Computed values

We ran DFT-PBEsol on SnPb2Si3Ge6 (P31m) (-2.4% (0001) biaxial strain, out-of-plane dimension fixed) and found that its theoretical VBM–CBM gap is 0.00 eV. In experiments on unstrained Ga2O3 (monoclinic beta, C2/m), the band gap is 4.56 eV (ceramic, UV-vis absorption). When beta-gallium oxide (C2/m) (+1% biaxial strain parallel to (100)) is calculated with PBE+D3(BJ), the theoretical VBM–CBM gap is 2.14 eV. We ran HSE06@PBE on K2BaSnO4 (C2/m) and found that its theoretical VBM–CBM gap is 3.34 eV. We ran DFT-r2SCAN on LiCdPO4 (I-4) (-0.8% biaxial strain parallel to (110)) and found that its theoretical VBM–CBM gap is 3.68 eV. We ran DFT-HSE06 on Sn2HfRuO6 (P4/mmm) (fixed Sn2HfZrO6 cell) and found that its theoretical VBM–CBM gap is 0.00 eV. When HfO2 (amorphous) is measured, the band gap is 5.7 eV (electron energy loss spectroscopy). When tetragonal hafnium oxide is calculated with mBJ, the theoretical VBM–CBM gap is 6.40 eV. When Ta2NbC3 (P-62m) is calculated with DFT-PBEsol, the theoretical VBM–CBM gap is 0.00 eV. We ran DFT-PBE on NaHTi2O5 (Cm) and found that its theoretical VBM–CBM gap is 0.25 eV.